First-principles data

[optB86b-vdW] Fe4Ir (I4/m), +3% uniaxial strain along [110]: calculated band gap = 0.0 eV
[LDA+U] Sr2MnZnO2Se2 (Cm), on the lattice of Sr2MnZnO2S2: magnetic moment = 0.0 μB/atom
[r²SCAN+D3(BJ)] KNaLi2Se2 (P4mm): onset of strong absorption (10 per μm) = 4.131 eV, reflectance at 589 nm = 13.29 %, refractive index at 589 nm = 2.147, extinction coefficient at 589 nm = 0.000, refractive index at 193 nm = 2.248, extinction coefficient at 193 nm = 1.217
[GGA-PBEsol] Nb3MoRu2 (Cmmm), +0.75% biaxial strain in the (001) plane (remark: without LO-TO splitting): highest zone-center phonon = 247 cm-1
[mBEEF] VRe (Pm-3m): formation energy = -0.4 eV/atom
[LC-ωPBE] Au2HgGeS2Te2 (C2), on the lattice of Ag2HgGeS2Te2: calculated smallest direct gap = 5.984 eV
[SOGGA11] YZrCu2Ga2 (P-6m2): volume = 19 Å³/atom
[WC] bixbyite indium oxide (Ia-3) (remark: doubtful: it includes the strain energy of another functional's geometry): formation energy = -1.7 eV/atom [measured: formation enthalpy -925.8 kJ/mol, or -1.919 eV/atom (298 K, Kubaschewski thermochemical tables)]
[PBEsol0] orthorhombic BaSi2 (Pnma), -0.8% biaxial strain in the (010) plane: calculated band gap = 1.9 eV [measured: unstrained BaSi2 (Pnma): band gap 1.24 eV (diffuse reflectance)]
[r²SCAN] In2Ga2AlAs5 (I-4m2), +0.8% biaxial strain in the (001) plane (remark: without LO-TO splitting): highest zone-center phonon = 361 cm-1
[TASK] GaAl2As2Sb (I-4m2), at 1.5 GPa: calculated smallest direct gap = 2.030 eV
[BLYP] YAu2Zn3 (P6/mmm): volume = 19 Å³/atom
[PET-OMAD-S (machine-learned potential)] TiW5Al2C4 (P3m1): formation energy = -0.1 eV/atom
[HSE] AuLiCuPSe4 (I-4), +1.5% uniaxial strain along [001], other dimensions held (remark: without LO-TO splitting): highest zone-center phonon = 411 cm-1
[MEAM (force field)] L12 PdCu3 (Pm-3m), at 4.5 GPa: lowest optical phonon at the zone centre (negative if imaginary) = 132.9 cm⁻¹
[GGA-PBEsol] Hf4O2AsTe (P-6m2): lowest optical phonon at the zone centre (negative if imaginary) = 59.04 cm⁻¹